Calculated properties

Q: What does DFT-PBEsol give for N3 Nb2 (space group #164)?
A: The near-Fermi-level density of states (DOS, window half-width ≈ 0.2 eV) is 0.360 states/eV per atom, the arithmetic mean of the Voigt and Reuss shear moduli is 164.0 GPa, the aggregate Young's modulus Y (VRH) is 419.9 GPa, the elastic stiffness constant C11 is 506.1 GPa, the elastic stiffness constant C12 is 197.8 GPa and the elastic stiffness constant C13 is 186.2 GPa.

Q: What does vdW-DF-C09 give for Au2 Bi2 Cl2 N1 P1 (space group #160) (at 3 GPa)?
A: The near-Fermi-level density of states (DOS, window half-width ≈ 0.2 eV) is 0.332 states/eV per atom.

Q: What does DFT-PBEsol give for L12 Au₃Pd (space group #221) (remark: doubtful)?
A: The near-Fermi-level density of states (DOS, window half-width ≈ 0.2 eV) is 0.323 states/eV per atom.

Task: estimate the BLYP result for Ga3 Sn1 (space group #8).
Answer: near-Fermi-level density of states (DOS, window half-width ≈ 0.2 eV) 0.356 states/eV per atom

Q: What does DFT-PBEsol give for C2 Ta1 W1 (space group #44)?
A: The near-Fermi-level density of states (DOS, window half-width ≈ 0.2 eV) is 0.569 states/eV per atom and the average Fermi velocity is 3.361 10⁵ m/s.

Task: estimate the DFT-PBEsol result for tungsten monophosphide (space group #187) (at 10 GPa).
Answer: near-Fermi-level density of states (DOS, window half-width ≈ 0.2 eV) 0.366 states/eV per atom and average Fermi velocity 7.051 10⁵ m/s

Q: What does DFT-PBEsol give for Cu2 Sc1 (space group #139) (at 10 GPa)?
A: The near-Fermi-level density of states (DOS, window half-width ≈ 0.2 eV) is 0.369 states/eV per atom, the average Fermi velocity is 5.132 10⁵ m/s and the melting temperature Tm is 1382 K.
In the lab, Cu2 Sc1 (I4/mmm) at ambient pressure shows a melting point of 1263 K.

Q: What does DFT-PBE give for Ga6 Na1 Sr1 (space group #123)?
A: The near-Fermi-level density of states (DOS, window half-width ≈ 0.2 eV) is 0.450 states/eV per atom.

Task: estimate the DFT (LDA) result for B1 Fe1 Pt1 (space group #69) (on the lattice of FeCoB).
Answer: near-Fermi-level density of states (DOS, window half-width ≈ 0.2 eV) 0.886 states/eV per atom, spin polarization around the Fermi energy -28.42 % and largest on-site spin moment 1.012 Bohr magnetons

Task: estimate the revTPSS result for Sb1 Te4 (space group #124) (remark: doubtful).
Answer: near-Fermi-level density of states (DOS, window half-width ≈ 0.2 eV) 0.340 states/eV per atom

Task: estimate the DFT (LDA) result for As3 Bi2 Ga3 In2 (space group #160).
Answer: near-Fermi-level density of states (DOS, window half-width ≈ 0.2 eV) 0.171 states/eV per atom

Task: estimate the DFT-PBEsol result for C1 N3 Ti3 W1 (space group #156) (+1.5% uniaxial strain along [11-20], other dimensions held).
Answer: near-Fermi-level density of states (DOS, window half-width ≈ 0.2 eV) 0.687 states/eV per atom

Q: What does DFT-PBEsol give for Au1 Ca2 Ge1 (space group #38)?
A: The near-Fermi-level density of states (DOS, window half-width ≈ 0.2 eV) is 0.630 states/eV per atom and the average Fermi velocity is 3.709 10⁵ m/s.

Q: What does WC give for Ti2 W3 (space group #69)?
A: The near-Fermi-level density of states (DOS, window half-width ≈ 0.2 eV) is 1.135 states/eV per atom.

Q: What does PBE+rVV10L give for ordered Sn₀.₁₂₅Ge₀.₈₇₅ (space group #25)?
A: The near-Fermi-level density of states (DOS, window half-width ≈ 0.2 eV) is 0.047 states/eV per atom.

Task: estimate the AM05 result for Au2In (space group P63/mmc) (at 2.5 GPa).
Answer: near-Fermi-level density of states (DOS, window half-width ≈ 0.2 eV) 0.270 states/eV per atom

Q: What does DFT-PBE give for ordered Si₁.₅Ge₀.₅Pb (space group #22)?
A: The near-Fermi-level density of states (DOS, window half-width ≈ 0.2 eV) is 0.506 states/eV per atom.

Q: What does AM05 give for As1 Ni3 (space group #194)?
A: The near-Fermi-level density of states (DOS, window half-width ≈ 0.2 eV) is 0.933 states/eV per atom.

Q: What does DFT-r2SCAN give for L12 LuAl3 (space group Pm-3m) (+1% biaxial strain in the (001) plane)?
A: The near-Fermi-level density of states (DOS, window half-width ≈ 0.2 eV) is 0.319 states/eV per atom, the E(ε) − E(0) is 2.159 meV/atom and the average of the two in-plane principal stresses (tension taken as positive) is 1.845 GPa.

Q: What does DFT-PBEsol give for ordered W₀.₇₅Mo₀.₂₅ (space group #166)?
A: The near-Fermi-level density of states (DOS, window half-width ≈ 0.2 eV) is 0.489 states/eV per atom, the average Fermi velocity is 7.859 10⁵ m/s, the direction-averaged Drude plasma frequency is 7.775 eV, the unscreened plasma energy in the basal plane is 7.730 eV, the intraband plasma frequency ωp (E ∥ c) is 7.864 eV and the ρ0λ averaged over transport directions is 7.736 10⁻¹⁶ Ω m².

Q: What does DFT-PBEsol give for Au2 Ga1 Li4 Pb1 (space group #160) (-2% biaxial strain in the (10-10) plane)?
A: The near-Fermi-level density of states (DOS, window half-width ≈ 0.2 eV) is 0.279 states/eV per atom.

Task: estimate the DFT-PBE result for BaMoO2S (space group P4/mmm) (on the lattice of SrMoO2S).
Answer: near-Fermi-level density of states (DOS, window half-width ≈ 0.2 eV) 0.477 states/eV per atom

Task: estimate the revPBE result for zirconium(III) nitride (space group #225) (on the lattice of NbN).
Answer: near-Fermi-level density of states (DOS, window half-width ≈ 0.2 eV) 0.302 states/eV per atom, average Fermi velocity 10.92 10⁵ m/s, arithmetic mean of the Voigt and Reuss shear moduli 191.1 GPa, aggregate Young's modulus Y (VRH) 492.4 GPa, elastic stiffness constant C11 848.0 GPa and elastic stiffness constant C12 157.9 GPa
In the lab, unstrained ZrN (Fm-3m) shows a C11 of 471 GPa (295 K, neutron scattering). In the lab, unstrained ZrN (NaCl type, Fm-3m) shows a shear modulus of 159 GPa. In the lab, unstrained ZrN (fcc, Fm-3m) shows a Young's modulus of 510 GPa. In the lab, unstrained ZrN (rock salt, Fm-3m) shows a C12 of 88 GPa.

Q: What does DFT-PBE give for GaP (space group P63/mmc)?
A: The near-Fermi-level density of states (DOS, window half-width ≈ 0.2 eV) is 0.382 states/eV per atom and the E − EZB is 446.6 meV/atom.